Calculated properties

Compound & Space group & System & Method & Remark & Conduction band minimum below the vacuum level [eV] & experiment \\
\hline
lithium hexafluoroplumbate & P-31m & (11-20) surface plane, film 10.1 angstroms in thickness & r2SCAN & - & 7.17 & - \\
Pb4S5Sn & C2/m & (010) surface plane, film 4.1 angstroms in thickness & N12-SX & - & 2.69 & - \\
Pb3SeTe2 & C2/c & (010) surface plane, film 13.4 angstroms in thickness & mBEEF & - & 3.86 & - \\
ordered Hg0.5Zn0.5S & - & thin (100)-oriented layer, about 10 Å thick, orientation given in the ordered crystal's axes, with tellurium in place of the outermost sulfur & HSE06 & - & 3.74 & - \\
F3InMn & Ama2 & (100) surface plane, film 8.1 angstroms in thickness & HSE06 & not the ground state & 2.52 & - \\
rutile magnesium fluoride & P4_2/mnm & (101) surface plane, film 12.8 angstroms in thickness & PBEsol & - & 2.27 & - \\
CF2Sc2 & P-3m1 & nanosheet, N = 2 layers & HSE12s & - & 3.38 & - \\
BrMgSbSe2 & C2/m & (110) surface plane, film 11.3 angstroms in thickness & TASK & - & 3.70 & - \\
N3ScY2 & P-3m1 & (11-20) surface plane, film 8.4 angstroms in thickness & HSEsol & - & 2.22 & - \\
β-silver gallium oxide & - & (010) surface plane, film 7.1 angstroms in thickness & r²SCAN+rVV10+SOC & - & 5.07 & - \\
OS2Y2 & P2_1/c & (001) surface plane, film 6.7 angstroms in thickness & HSE06 & - & 3.14 & - \\
ordered Hf0.5Ti0.5Se2 & Imma & (110) surface plane, film 10.3 angstroms in thickness & vdW-DF-cx & - & 5.17 & - \\
Br4Cl2HfIn2 & C2/m & (001) surface plane, film 11.9 angstroms in thickness & HSE06 & - & 3.24 & - \\
AgCdGaTe3 & Cm & (010) surface plane, film 8.9 angstroms in thickness & HSE06 & - & 3.52 & - \\
chalcopyrite BeGeN2 & - & (110) surface plane, film 4.4 angstroms in thickness & HSE12 & - & 3.93 & - \\
rutile titanium dioxide & - & (110) surface plane, film 6.5 angstroms in thickness & r2SCAN & - & 5.05 & TiO2 (rutile, P42/mnm): electron affinity = 3.9 eV (approximate) \\
MgBi2Te4 & R-3m & sheet, 2 layers & HISS & - & 3.90 & - \\
BaO & P63/mmc & (10-10) surface, 11.7 Å film & r²SCAN+D3(BJ)-ATM & - & 0.81 & BaO (Fm-3m): electron affinity = 0.57 eV (powder, quoted from Tsou and Hensley) \\
ordered Hf0.5Zr0.25Ti0.25Se2 & C2/m & nanosheet, N = 2 layers & HSE06+D3 & - & 5.13 & - \\
AuCaGeY & F-43m & (110) surface plane, film 5.0 angstroms in thickness & TASK & - & 1.91 & - \\
CdGaSbTe & R3m & (11-20) surface, 4.4 Å film & HSE06 & - & 3.34 & - \\
Ge2NbO6Y & Amm2 & (010) surface plane, film 9.3 angstroms in thickness & HSE06 & - & 3.08 & - \\
CaBe2P2 & P-3m1 & (11-20) surface, 9.3 Å film & PBEsol & - & 3.01 & - \\
ordered InP0.8As0.2 & I-4 & (100) surface plane, film 9.3 angstroms in thickness & r2SCAN & - & 3.48 & - \\